I-AuBr ((110) biaxial strain, ε = +1%) was studied in PET-OMat-S+D3(BJ) (machine-learned potential), where its volume per atom equals 28 Å^3/atom. Experiment gives unstrained AuBr (I41/amd) a volume of 27.85 Å³/atom (diffraction).

SnGe2C (P3m1) was studied in rev-vdW-DF2, where its ΔE_f equals 0.5 eV per atom.

stannite Cu2MnSnS4 (-1.5% axial strain in the [100] direction) was studied in DFT (PBE), where its calculated bandgap equals 0.0 eV. When unstrained Cu2MnSnS4 (stannite, I-42m) is measured, the band gap is 1.59 eV (direct).

Within HSE06@PBE, w-BN (P63mc) is found to have a calculated E_g (direct) of 9.927 eV. Measurements on BN (hexagonal (h-BN), P63/mmc) find a smallest direct gap of 6.45 eV (film, doped, 300 K, photocurrent excitation spectroscopy).

TiNbO4 (Cmmm) ((100) biaxial strain, ε = -3%) was studied in DFT (PBEsol), where its DOS near E_F (about ±0.2 eV) equals 0.487 states/eV per atom, its strain energy per atom equals 39.90 meV atom⁻¹ and its direction-averaged in-plane stress σ_ip (positive for tension) equals -20.69 GPa.

Ru3Co3Ni (R3m) (uniaxial ε_[0001] = +3%, ε_⊥ = 0) was studied in DFT (PBEsol), where its net magnetization equals 0.7 Bohr magnetons per atom.

Within HSE06@PBE, an isolated sheet of CdSeMoO6 (biaxially strained in plane by -1.5%) is found to have an electron affinity of 4.6 eV.

Within DFT (r2SCAN), hexagonal ZnSe is found to have a Θ_D (elastic) of 280.4 K. In the lab, ZnSe (cubic, F-43m) shows a Debye temperature of 273 K (300 K).